When Zr2MoRu3Si3 in Amm2, no. 38 (-0.75% biaxial strain in the (001) plane) is calculated with r2SCAN, the volume is 15.1 Å³/atom.
We ran r2SCAN+rVV10 on CuTa2P3F3 in Cm, no. 8 and found that its volume is 16.3 Å³/atom.
We ran GFN1-xTB (tight binding) on SnSi4C5 in P3m1, no. 156 (-2% uniaxial strain along [1-100]) and found that its volume is 11.5 Å³/atom.
When BaSrTiO4 in I4mm is calculated with rigid-ion Morse (force field), the volume is 14.6 Å³/atom.
When MoMnPb2Sn2 in C222, no. 21 is calculated with PBE, the volume is 22.2 Å³/atom.
We ran PBE on AlMoN2 in P-3m1, no. 164 and found that its volume is 9.3 Å³/atom.
When W4FeNiB4 in C2/m, no. 12 (+1.5% biaxial strain in the (100) plane) is calculated with MACE-MPA-0 (machine-learned potential), the volume is 10.6 Å³/atom.
When InGaS2 in P-6m2 is calculated with r2SCAN+D3(BJ), the volume is 23.9 Å³/atom.
When Au2Bi2PNCl2 in R3m, no. 160 (at 3 GPa) is calculated with rVV10, the volume is 23.4 Å³/atom.
We ran LDA on PbPt2O3 in Cmmm, no. 65 and found that its volume is 14.5 Å³/atom.
When Pb2ZrTiO6 in P4mm, no. 99 is calculated with PBEsol, the volume is 13.5 Å³/atom.
When Ta2ZnSn in Pmmm, no. 47 is calculated with PET-OMAD-S (machine-learned potential), the volume is 17.4 Å³/atom.
We ran PBEsol on tetragonal WSi2 in I4/mmm, no. 139 (-0.5% biaxial strain in the (100) plane) and found that its volume is 13.3 Å³/atom. In experiments on unstrained WSi2 (I4/mmm), the volume is 13.48 Å³/atom (diffraction).
When NiCu7In4 in P-3m1, no. 164 (at 4 GPa) is calculated with PBEsol, the volume is 13.9 Å³/atom.
We ran PBEsol on NiAgIn in P63/mmc and found that its volume is 16.2 Å³/atom.
We ran PBEsol on YSc2AlN4 in I-4m2, no. 119 and found that its volume is 11.5 Å³/atom.
When YCr4Fe8 in I4/mmm, no. 139 is calculated with PBE, the volume is 12.4 Å³/atom.
We ran PBE on HgZrNSb in P3m1 and found that its volume is 26.9 Å³/atom.
When Cu2O in Pn-3m is calculated with LDA+U, the volume is 12.3 Å³/atom. Experimentally, Cu2O (Pn-3m) has a volume of 12.97 Å³/atom (diffraction).
When RhCo11 in Pmm2, no. 25 (at 20 GPa) is calculated with PBEsol, the volume is 9.9 Å³/atom.
We ran PBEsol on AlAg in Pm-3m, no. 221 and found that its volume is 16.2 Å³/atom. Experiment gives AlAg (R-3m) a volume of 17.18 Å³/atom (diffraction).
When Zr4ZnAlC2 in P-6m2 is calculated with PET-OMat-S (machine-learned potential), the volume is 17.3 Å³/atom.
We ran PBE on Y2GaScAs4 in P3m1, no. 156 (at 3 GPa) and found that its volume is 27.0 Å³/atom.
We ran PET-OMat-S (machine-learned potential) on TiMo2NbO8 in Cmm2 (remark: doubtful: it relaxed to a cell whose proportions differ from the given one's by over 8%) and found that its volume is 11.9 Å³/atom.
When Sc2AlN3 in I-4m2, no. 119 is calculated with PBEsol, the volume is 12.9 Å³/atom.
When 24R-SiC (-0.75% biaxial strain in the (0001) plane) is calculated with MACE-MPA-0 (machine-learned potential), the volume is 10.4 Å³/atom. In experiments on unstrained SiC (24-layer polytype, R3m), the volume is 10.37 Å³/atom (diffraction).
We ran r2SCAN on GaN (+2.4% uniaxial strain along [1-100]) and found that its volume is 11.6 Å³/atom. When unstrained GaN (P63mc) is measured, the volume is 11.52 Å³/atom (diffraction).
We ran rev-vdW-DF2 on SnGeSe2 in Pmc21 (+1% biaxial strain in the (001) plane) and found that its volume is 25.8 Å³/atom.
We ran WC on AuAlSSe in Pmn2_1, no. 31 and found that its volume is 19.4 Å³/atom.
When Li6O2ClBr in P4/mmm, no. 123 is calculated with LDA, the volume is 11.1 Å³/atom.
We ran SevenNet-0 (machine-learned potential) on Ti3SnS8 in P-4m2, no. 115 (at 10 GPa) and found that its volume is 17.2 Å³/atom.
We ran r2SCAN on bcc Ta and found that its volume is 18.1 Å³/atom. When it is measured, the volume is 18.01 Å³/atom (diffraction).